wurtzite mercury(II) selenide, (11-20) facet, 4.3 Å thick film by GGA-PBEsol => surface energy σ 0.15 J/m²
Ga2AlAs3 (P3m1), (11-20) surface, 4.0 Å film by CHGNet 0.3.0 (machine-learned potential) => surface energy σ 0.34 J/m²
sodium bismuth disulfide, slab cut parallel to the (11-20) plane, slab thickness ca. 8 Å, Miller indices {110} referred to the underlying cubic lattice by LAK => calculated VBM–CBM gap 2.21 eV
GeCrTe3, vanadium atom occupying a chromium lattice site in a sheet, 25% V doping by GGA-PBE => total spin moment per cell 11 μB, maximum local spin moment 3.076 μB
monoclinic chromium palladium cobalt oxide (CrPd3Co2O6) (No. 12), (0 1 0) facet, 8.5 Å thick film by SevenNet-0 (machine-learned potential) => surface energy σ 0.65 J/m²
hexagonal WSeTe (No. 187), scandium atom occupying a tungsten lattice site (next to 6 Se), 1 out of 8 by HSE (remark: doubtful: the moment doesn't fit the electron count, so bands are partly filled on this k-mesh) => calculated highest occupied to lowest unoccupied eigenvalue gap 0.000 eV, total spin moment per cell 2 μB, maximum local spin moment 0.595 μB
orthorhombic Ge2N2O (No. 36), (0 1 0) facet, 8.7 Å thick film by PBE0@PBE => EA 4.14 eV
trigonal Si2CGe (No. 156), neutral carbon antisite on the silicon site (next to 4 Ge), 32-site supercell, all Δμ = 0 relative to the elemental phases by GGA-PBE => energy of formation 0.53 eV
orthorhombic ordered Zr0.5Ti0.5O2 (No. 26), neutral oxygen-site vacancy (next to 2 Zr), 24-site supercell, all Δμ = 0 relative to the elemental phases by MACE-MPA-0 (machine-learned potential) (remark: doubtful) => energy of formation 5.90 eV
GaAs (R-3m) by r²SCAN => unit-cell parameter a 4.009 Å, length of lattice vector c 19.90 Å
ZrCd2 (Fd-3m), Ag substituting for Cd, 1 in 16 by GGA-PBE => energy of substitution 0.15 eV
tetragonal Fe-Co-Pd compound FeCoPd (No. 107), (1 0 0) facet, 7.0 Å thick film by GGA-PBE => net spin moment 1.71 μ_B/atom
monoclinic Bi2Sb2S3Te3 (No. 8), (0 1 0) facet, 6.2 Å thick film by PET-OMAD-S (machine-learned potential) (remark: doubtful: the cell's symmetry or starting geometry may have kept it from a lower structure) => surface energy σ 0.36 J/m²
cotunnite-type calcium dihydride (No. 62), (0 1 0) facet, 5.3 Å thick film by HSE06@PBE => EA 0.88 eV
WAs (I41md), (110) surface, 5.9 Å film by LDA => DOS within ~0.2 eV of EF 0.626 states/eV per atom
Ta2O5 (Pmmn), Hf substituting for Ta, 12.5% Hf by GGA-PBE (remark: doubtful: the moment doesn't fit the electron count, so bands are partly filled on this k-mesh) => total spin moment per cell 0.749 μB, maximum local spin moment 0.090 μB
monoclinic silicon(IV) sulfide (No. 14), two-dimensional crystal, 2-layer by PBEsol+D3 => EA 3.36 eV
ordered Mo0.75W0.25Te2, two-dimensional crystal by GGA-PBEsol => DOS within ~0.4 eV of EF 0.271 states/eV per atom, mixing energy relative to isostructural MoTe2 and WTe2 sheets -0.473 meV/atom
monoclinic hafnium dioxide, (0 0 1) facet, 13.1 Å thick film by PW91 => E_vac − E_VBM 6.95 eV
hexagonal molybdenum diboride (No. 194), carbon atom occupying a boron lattice site (site 2 of 3), 3.12% C doping by r²SCAN => DOS within ~0.4 eV of EF 0.291 states/eV per atom
tetragonal ordered Al0.2Sc0.8N (No. 87), oxygen atom occupying a nitrogen lattice site (next to 2 Al and 4 Sc), 1 out of 15 by r²SCAN => energy of substitution -3.02 eV
hexagonal close-packed elemental ruthenium, (11-20) facet, 8.2 Å thick film by GGA-PBE => calculated VBM–CBM gap 0.00 eV [experiment: bulk Ru (hexagonal, P63/mmc): band gap = 0 eV (a metal, no gap)]
Ga4AlSb5 (Cm), neutral Sb vacancy (site 3 of 5), 30-atom cell, from the pure elements by r²SCAN (remark: doubtful: it includes the strain energy of another functional's geometry) => energy of formation 3.34 eV
Y2PS (P4/mmm) by LDA => atomic volume 20.6 Å^3/atom
zinc-blende ZnS (F-43m), (110) surface, 3.9 Å film by HSE06@PBE => E_vac − E_VBM 6.95 eV [experiment: ionisation energy = 7.5 eV ((110) face, photoemission)]
β-gallia (No. 12), (1 0 0) facet, 17.9 Å thick film by GGA-PBE => E_vac − E_VBM 7.02 eV
Cu4InGaAl2O8 (P2/m) by r²SCAN (remark: doubtful) => hole effective mass (harmonic mean over directions) 3.784 m₀
monoclinic GeSi2O6 (No. 5), aluminum atom occupying a silicon lattice site, 25% Al doping by HSE03 => calculated largest spacing between adjacent energy levels near the Fermi level 4.882 eV, calculated highest occupied to lowest unoccupied eigenvalue gap 0.000 eV, total spin moment per cell 1 μB, maximum local spin moment 0.238 μB
rhombohedral platinum bismuth antimonide (PtBiSb) (No. 146), silicon atom occupying an antimony lattice site (site 2 of 2), 1 out of 8 by TPSS => DOS within ~0.4 eV of EF 0.310 states/eV per atom
tetragonal PNbS4 (No. 82) by GGA-PBEsol => unit-cell parameter a 5.629 Å, length of lattice vector c 9.256 Å
rhombohedral yttrium indium aluminum oxide (YInAl2O6) (No. 155) by GGA-PBEsol => orientationally averaged electronic relative permittivity εr,∞ 4.478, isotropically averaged refractive index n(λ → ∞) 2.116, optical anisotropy Δn (ne − no) -0.043
MnP-type nickel monosilicide (No. 62), (1 0 0) facet, 7.8 Å thick film by revPBE => workfunction 4.75 eV [experiment: NiSi (Pnma): work function = 4.84 eV (approximate value)]